With DFT (LDA), we obtain for L12 TiNi3 (Pm-3m) a volume of 10.9 Å³/atom. In experiments on TiNi3 (P63/mmc), the volume is 11.67 Å³/atom (diffraction).
Calculations on Al$_{3}$BN$_{4}$ (P-43m) (4.5 GPa) with DFT-PBEsol yield a static dielectric constant ε$_{0}$ of 9.6.
Calculations on GaAuS$_{2}$ (I-42m) with r2SCAN+D3(BJ) yield a mean electronic dielectric constant ε$_{∞}$ of 6.291, a zero-frequency electronic refractive index (directional average) of 2.508 and a double refraction (n$_{e}$ − n$_{o}$) of -0.083.
With HSEsol, we obtain for SrCaAg2 (P4/mmm) a D(E) averaged from about 0.2 eV below to about 0.2 eV above E$_{F}$ of 0.683 states/eV per atom.
With DFT (LDA), we obtain for Al$_{2}$GaZr (I4/mmm) (10 GPa) (remark: without LO-TO splitting) a highest optical phonon frequency at Γ of 341 cm-1.
With DFT-PBEsol, we obtain for Ga$_{3}$InP$_{2}$Sb$_{2}$ (P-4m2) a volume of 25.5 Å³/atom.
With DFT-r2SCAN, we obtain for RbC$_{2}$N$_{2}$I$_{3}$ (Pmmn) (remark: doubtful: it includes the strain energy of another functional's geometry) a ΔH$_{f}$ of -0.14 eV per atom.
Calculations on Sc$_{4}$S$_{4}$TeSe (Imm2) with DFT (LDA) (remark: doubtful: it includes the strain energy of another functional's geometry) yield a ΔH$_{f}$ of -1.46 eV per atom.